Computed values

TiSi3C4 (space group Amm2) by revTPSS (remark: doubtful: it includes the strain energy of another functional's geometry) => formation enthalpy -0.21 eV atom⁻¹
Sn5Zn2Se3Te4 (space group Imm2) by r2SCAN-L => D(E) averaged from about 0.4 eV below to about 0.4 eV above EF 0.194 states/eV per atom
Hf6NiPt (space group Pm-3), at the lattice parameters of Nb6NiPt by HSE06 => calculated VBM–CBM gap 0.00 eV
SnTaO3 (space group C2), +1.6% biaxial strain parallel to (100) by PET-OMat-S (machine-learned potential) => mean atomic volume 17.7 Å^3/atom [measured: unstrained SnTaO3 (Pm-3m): volume = 11.68 Å³/atom (diffraction)]
B20 MnSi (space group P213), +0.5% biaxial strain in the (110) plane by r2SCAN => magnetic moment 0.99 μ_B/atom [measured: unstrained MnSi (B20, P213): saturation moment per atom = 0.2 μB (spontaneous moment per Mn; helimagnetic in zero field)]
SrV2Al9 (space group P6/mmm) by PET-OMat-S (machine-learned potential) (remark: without LO-TO splitting) => ω_max(Γ) 373 cm⁻¹
Mn3STe2 (space group Imm2), at the lattice parameters of Zn3STe2 by HSE06 => magnetic moment 2.50 μ_B/atom
PbBeZn2S4 (space group P3m1), at the lattice parameters of PbBeZn2Se4 by HLE17 => hole effective mass (harmonic mean over directions) 0.679 m₀
KInC2O6 (space group R-3) by MN15 => absorption edge at α = 10 μm⁻¹ 8.651 eV, 589 nm reflectivity 4.325 %, n at 589 nm 1.525, optical extinction coefficient at a wavelength of 589 nm 0.000, n at 193 nm 1.634, optical extinction coefficient at a wavelength of 193 nm 0.000
Nb5Cr4 (space group I4/mmm) by SevenNet-0 (machine-learned potential) => stiffness matrix element C11 210.7 GPa, stiffness matrix element C12 181.1 GPa, stiffness matrix element C13 185.4 GPa, stiffness matrix element C33 275.2 GPa, stiffness matrix element C44 1.01 GPa
PdCu2Li2 (space group R-3m) by PET-OMat-S (machine-learned potential) => mean atomic volume 12.7 Å^3/atom
ordered Hf0.5Zr0.5CoPtZn (space group P-4m2) by HISS => calculated VBM–CBM gap 0.00 eV
C6H18SSi2 (space group C2/c), at 6 GPa by HSE06+D3 => largest H–ligand distance in the first coordination shell 1.087 angstrom, (V − V0)/V0 -24.92 %
Be8CoIrAl2 (space group P-4m2), +1% strain along the [100] axis, no transverse cell relaxation by r2SCAN => hole effective mass (harmonic mean over directions) 0.291 m₀, energy relative to the unstrained structure 1.098 meV atom⁻¹, applied uniaxial stress (σ > 0 for tension) 3.954 GPa
Ga2AlB2P5 (space group R3m), uniaxially strained by +2% along [0001] by r2SCAN => mean atomic volume 17.0 Å^3/atom
Ti3Si4C7 (space group R3m), +2.4% biaxial strain in (0001), no Poisson relaxation by r2SCAN (remark: doubtful) => electron effective mass m* 0.85 m₀